HSE06 run on C40 TaSi2 [P6_422, no. 181] finished: lattice parameter a = 4.775 Å, c-axis length = 6.554 Å [measured: a = 4.773, c = 6.552 Å (CrSi2 type)]
rev-vdW-DF2 run on Fe2B2O5 [P-1, no. 2] finished: lattice parameter a = 3.104 Å, unit-cell parameter b = 6.483 Å, c-axis length = 8.877 Å, angle between the b and c axes = 102.67 degrees, angle β between lattice vectors a and c = 88.10 degrees, lattice angle γ = 94.58 degrees [measured: a = 3.239, b = 6.168, c = 9.387 Å (single crystal, single-crystal X-ray diffraction, on the paper's own axes)]
r2SCAN+D4 run on SrGa2O4 [P2_1/c, no. 14] finished: lattice parameter a = 8.342 Å, unit-cell parameter b = 8.959 Å, c-axis length = 10.665 Å, angle β between lattice vectors a and c = 93.97 degrees
vdW-DF-cx run on NaAsS2 [P2_1/c, no. 14] finished: lattice parameter a = 5.809 Å, unit-cell parameter b = 11.332 Å, c-axis length = 5.556 Å, angle β between lattice vectors a and c = 92.39 degrees
r2SCANh run on monoclinic Ga2S3 [Cc] finished: lattice parameter a = 11.245 Å, unit-cell parameter b = 6.453 Å, c-axis length = 7.053 Å, angle β between lattice vectors a and c = 121.11 degrees [measured: a = 11.121, b = 6.409, c = 7.012 Å (powder, synchrotron X-ray diffraction, on the paper's own axes)]
PBE run on orthorhombic La4Ni3O10 [Cmce, no. 64] finished: lattice parameter a = 5.412 Å, unit-cell parameter b = 28.109 Å, c-axis length = 5.534 Å [measured: a = 5.413, b = 27.96, c = 5.462 Å (diffraction, on the paper's own axes)]
RPBE run on Cs2Hg3S4 [Ibam] finished: lattice parameter a = 6.580 Å, unit-cell parameter b = 12.723 Å, c-axis length = 15.076 Å [measured: a = 6.278, b = 11.601, c = 14.431 Å (293 K, diffraction, on the paper's own axes)]
vdW-DF-cx run on Ag2In2GeSe6 [Cc, no. 9] finished: lattice parameter a = 12.662 Å, unit-cell parameter b = 7.513 Å, c-axis length = 12.624 Å, angle β between lattice vectors a and c = 110.14 degrees [measured: a = 12.692, b = 7.492, c = 12.644 Å (on the paper's own axes)]